First-principles data

When CaCO3 (calcite, R-3c) is measured, the highest zone-centre phonon is 1440 cm⁻¹ (powder, film, micro-Raman). DFT-PBEsol gives calcite CaCO3 [R-3c] (remark: without LO-TO splitting) a top optical phonon of 1431 cm⁻¹.